Simulation summary

At the r²SCAN level, As6 Sn5 (P-3m1) shows an enthalpy of formation of 0.06 eV atom⁻¹. According to r²SCAN, a (110) slab of Cu1 O6 Sc1 Si2 (C2/c) has an ionization potential of 6.58 eV. At the rev-vdW-DF2 level, BiSeI (P321) shows an energy barrier for interlayer sliding of 0.26 meV Å⁻² and a sliding barrier ΔE_slide (larger value if there are two inequivalent gaps) of 0.45 meV Å⁻². According to RPBE, Cu15 Ga1 Pb1 S32 Sn7 Zn8 (P1) (compare: mixture) has a RPBE equilibrium volume of 21.53 A^3/atom and a RPBE formation energy of -0.413 eV atom⁻¹. According to PBEsol, Cs1 Cu3 Mg2 P2 (R-3m) has a magnetization M of 0.00 μB per atom. At the RPA, on RPBE's structures level, a (001) slab of Bi2 Br2 Cu1 O4 Y1 (I-4m2) (sites: 1) shows a RPA adsorption energy of CO of -0.66 eV. At the r²SCAN level, a (010) slab of Hf3 O8 Sn1 (P2) shows a surface energy σ of 1.48 J/m^2. At the r²SCAN level, a (10-10) slab of H3 Nd1 O3 (P63/m) shows a surface energy σ of 0.42 J/m^2. According to r²SCAN, O1 Re2 Ti4 (Fd-3m) has a magnetization M of 0.00 μB per atom. According to r²SCAN, B1 Na1 O2 (R-3c) has a magnetization M of 0.00 μB per atom. At the r2SCAN+U level, Ni2 O8 Te3 (C2/c) shows a magnetization M of 0.00 μB per atom. At the an estimate of Ce³⁺'s light (PBEsol ΔSCF and a learned potential's force constants) level, K2NiF4-type Ca2SiO4 shows an estimated Stokes shift for trivalent cerium of 0.45 eV and an estimated FWHM of each of the two Ce³⁺ emission bands at room temperature of 280 meV.